Simulation summary

Crystal & Symmetry & Case & Functional & Result & measured \\
\hline
H$_2$CdO$_2$ & - & 2D form, +2% biaxial strain in its plane & r²SCAN & E$_{vac}$ − E$_{VBM}$ 4.77 eV & - \\
tetragonal Co$_2$GaAl & P4/mmm & +2% uniaxial strain along [110] & PBE & computed band-gap energy 0.00 eV & - \\
monoclinic Zn$_2$SiGeN$_4$ & Pc & +2% biaxial strain in the (001) plane & LDA & computed smallest direct gap 2.718 eV & - \\
orthorhombic SnGeSe$_2$ & Pmc2$_1$ & -0.5% biaxial strain in the (001) plane & rev-vdW-DF2 & maximum distance from Sn to its first-shell neighbors 2.846 Å; relative change in the (001) interplanar spacing 0.212 % & - \\
rhombohedral LiAgO & R3m & - & r²SCAN & atomic volume 11.9 Å³ per atom & - \\
trigonal P$_4$NI & P3m1 & - & rev-vdW-DF2 & ρ$_{calc}$ 3.659 g/cc; ⟨d$_{NN}$⟩ 2.304 Å; a-axis length 3.193 Å; c 27.21 Å; ⟨d⟩ from the P site to its 3 NNs 2.166 Å & - \\
triclinic Na$_4$SnO$_4$ & P$\bar{1}$ & -1.5% uniaxial strain along [001] & PBEsol & atomic volume 14.9 Å³ per atom & unstrained Na4SnO4 (P-1): volume 15.05 Å³/atom (293 K, diffraction) \\
rhombohedral ZrTi$_2$MoN$_4$ & R3m & at 4.5 GPa & SCAN & DOS within ~0.2 eV of E$_F$ 0.434 states/eV per atom & - \\
WMoSe4 & - & sheet, +1% biaxial strain in its plane & rSCAN & E$_{vac}$ − E$_{VBM}$ 5.55 eV & - \\
hexagonal GaN & P$\bar{6}$m2 & - & rev-vdW-DF2 & ρ$_{calc}$ 5.098 g/cc; ⟨d$_{NN}$⟩ 1.858 Å; a-axis length 3.218 Å; ⟨d⟩ from the Ga site to its 3 NNs 1.858 Å & GaN (wurtzite, P63mc): density 6.15 g/cm³ \\
hexagonal HgS & P6$_3$mc & started as P63mc (form 1) & r²SCAN & computed band-gap energy 0.00 eV & HgS (α (trigonal)): band gap 2.0 eV \\
Ta3S4 & C2/m & - & PET-OMat-S (machine-learned potential) & heat of formation -0.94 eV atom⁻¹ & - \\
monoclinic Sn$_3$Si$_5$ & Cm & at 8 GPa & PBE & computed band-gap energy 0.00 eV & - \\
TiMo2 & Fmmm & - & PW91 & DOS within ~0.2 eV of E$_F$ 1.065 states/eV per atom; mean Fermi velocity ⟨v$_F$⟩ 4.506 10⁵ m/s & - \\
gamma′-NbCo$_3$ & - & -3% biaxial strain in the (001) plane, other dimensions held & PBE & DOS within ~0.2 eV of E$_F$ 0.947 states/eV per atom; mean Fermi velocity ⟨v$_F$⟩ 2.732 10⁵ m/s; total energy per atom referenced to zero strain 40.53 meV/atom; mean in-plane stress σ$_∥$ (positive = tensile) -18.87 GPa & - \\
tetragonal BaSnHf$_2$O$_6$ & P4/mmm & - & PBEsol & elastic constant C$_{33}$ 353.8 GPa; elastic constant C$_{44}$ 72.69 GPa; polycrystalline Poisson's ratio ν (Hill average) 0.275; polycrystalline P-wave velocity 6.004 km s⁻¹; transverse elastic wave velocity in the polycrystal 3.344 km s⁻¹; Debye temperature (elastic) 459.5 K & - \\